DFT results

At the N12 level, B20 chromium monogermanide (+1.5% uniaxial strain along [111], other dimensions held) shows a net moment of 0.4 μB per atom.
According to RPA@PBEsol, InOsHf$_2$ (space group P4/mmm) (remark: doubtful: it includes the strain energy of another functional's geometry) has an energy of formation of -0.4 eV per atom.
At the HSE06+BSE level, CdPbF6 (space group R-3) shows a refractive index at 589 nm with excitons of 1.914.
According to EAM (force field), Ni$_4$Pd$_4$Fe (space group I4/mmm) (+3% biaxial strain in the (110) plane) has an energy relative to the unstrained cell of 7.017 meV/atom and a mean in-plane stress, positive in tension of 2.547 GPa.
At the r²SCAN level, BiSF (space group P4/nmm) shows a volume of 18 Å³ per atom.
At the r²SCAN level, Ga7AlP4As4 (space group R3m) shows a volume of 21 Å³ per atom.
According to HSE06+D3(BJ), C$_{16}$H$_{20}$Te$_2$ (space group P$\bar{1}$) has a lowest optical phonon at the zone centre (negative if imaginary) of 32.75 cm⁻¹.
At the HSE06+D3 level, carbon dioxide (CO$_2$) (space group R$\bar{3}$c) (at 1 GPa) shows a change in volume of -9.611 %.
At the rev-vdW-DF2 level, InYCl$_6$ (space group C2) shows a volume of 28 Å³ per atom.
At the HSE level, Ca$_4$SbBr$_5$ (space group C2/m) (+3% uniaxial strain along [010]) shows a theoretical band gap of 2.4 eV.
At the GGA-PBEsol level, Ta$_4$BaO$_6$ (space group P4/mmm) shows an elastic constant C33 of 342.3 GPa, an elastic constant C44 of 106.3 GPa, a Poisson's ratio (Hill average) of 0.251, a longitudinal speed of sound in a polycrystal of 5.948 km/s, a transverse speed of sound in a polycrystal of 3.431 km/s and an elastic Debye temperature of 484.2 K.
At the SevenNet-0 (machine-learned potential) level, Pd$_2$Ni$_2$Fe$_7$Re$_3$ (space group P4mm) (remark: doubtful: it relaxed to a cell whose proportions differ from the given one's by over 8%) shows a shear modulus (Hill average) of 48.83 GPa, a Young's modulus (Hill average) of 135.6 GPa, an elastic constant C11 of 251.0 GPa, an elastic constant C12 of 149.1 GPa, an elastic constant C13 of 200.5 GPa and an elastic constant C33 of 263.2 GPa.
According to GGA-PBEsol, AuPb$_2$O$_2$I (space group R$\bar{3}$m) has an elastic Debye temperature of 112.8 K.
At the LDA level, Cu$_2$YbLiP$_2$ (space group P$\bar{3}$m1) (remark: doubtful: differences from other cells or methods may come from unequal k-meshes, smearings or other settings) shows an energy of formation of -0.9 eV per atom.
According to r2SCAN-L, Zn$_2$PbCs$_2$S$_4$ (space group C2/m) (+1.6% biaxial strain in the (001) plane) has a mean electron mass of 0.53 electron masses.
According to GGA-PBEsol, TiMoIr2Co4 (space group Amm2) (remark: without LO-TO splitting) has a top optical phonon of 303 cm⁻¹.
At the r²SCAN level, platinum (Pt) shows an elastic constant C44 of 62.80 GPa, a Poisson's ratio (Hill average) of 0.406, a longitudinal speed of sound in a polycrystal of 4.052 km/s, a transverse speed of sound in a polycrystal of 1.609 km/s and an elastic Debye temperature of 218.4 K. Measurements on it find a C44 of 76 GPa (fcc), a Poisson's ratio of 0.387 (polycrystal, 291 K, cast), a longitudinal speed of sound of 3.96 km/s (298 K), a transverse speed of sound of 1730 m/s, or 1.73 km/s (293 K) and a Debye temperature of 240 K (calorimetric, low-temperature limit).
At the rVV10 level, PdTa$_2$S$_6$ (space group C2/m) (-0.75% biaxial strain in the (001) plane) shows a volume of 20 Å³ per atom. When unstrained PdTa2S6 (C2/m) is measured, the volume is 19.25 Å³/atom (diffraction).
At the SevenNet-l3i5 (machine-learned potential) level, ZrPt5Ag2 (space group I4/mmm) shows a volume of 17 Å³ per atom.
At the rVV10 level, Ba2IrO4 (space group I4/mmm) (+1.6% biaxial strain in the (100) plane, other dimensions held) shows a density of states within about 0.2 eV of the Fermi level of 0.556 states/eV per atom.
At the optB86b-vdW level, Ni$_2$La$_3$S$_6$ (space group I4/mmm) (+1.2% biaxial strain in the (001) plane) shows a density of states within about 0.4 eV of the Fermi level of 0.638 states/eV per atom.
At the HISS level, SnCoMnZr (space group F$\bar{4}$3m) shows a Poisson's ratio (Hill average) of 0.215, a longitudinal speed of sound in a polycrystal of 6.347 km/s, a transverse speed of sound in a polycrystal of 3.825 km/s and an elastic Debye temperature of 512.0 K.
At the r²SCAN level, Cs2UO4 (space group I4/mmm) (+2.25% biaxial strain in the (001) plane) shows an energy relative to the unstrained cell of 9.237 meV/atom and a mean in-plane stress, positive in tension of 3.033 GPa.
At the SevenNet-0 (machine-learned potential) level, Ag$_2$SrBaAsSb (space group Imm2) shows a volume of 29 Å³ per atom.
According to r²SCAN, PdNi2B (space group Cmcm) has a density of states within about 0.2 eV of the Fermi level of 0.593 states/eV per atom.
According to GGA-PBEsol, Sc2Mn2Ga2C (space group C2/m) has a density of states within about 0.2 eV of the Fermi level of 0.599 states/eV per atom.
According to GGA-PBEsol, Sr$_2$CdO$_3$ (space group C2/c) has a shear modulus (Hill average) of 52.82 GPa, a Young's modulus (Hill average) of 135.6 GPa, a highest zone-centre vibration of the computed cell of 445.0 cm⁻¹, an energy relative to the Immm order of 1.552 meV/atom, a Poisson's ratio (Hill average) of 0.283 and a longitudinal speed of sound in a polycrystal of 5.383 km/s.
At the vdW-DF level, AlOsNbMg (space group F$\bar{4}$3m) (remark: without LO-TO splitting) shows a top optical phonon of 356 cm⁻¹.
According to SCAN+rVV10, MgCd3S3Se (space group Fmmm) (remark: doubtful) has a hole mass (harmonic mean over directions) of 0.620 m_e.
According to LDA, SrAl2S4 (space group I422) has an elastic constant C13 of 24.03 GPa, an elastic constant C33 of 137.6 GPa, an elastic constant C44 of 29.27 GPa, a Poisson's ratio (Hill average) of 0.244, a longitudinal speed of sound in a polycrystal of 5.432 km/s and a transverse speed of sound in a polycrystal of 3.163 km/s.
At the PET-OMat-S (machine-learned potential) level, CuTa (space group P2$_1$/m) shows a bulk modulus of 173 GPa.
At the AFQMC level, KBaAs (space group F-43m) shows a cohesive energy of 2.807 eV/atom.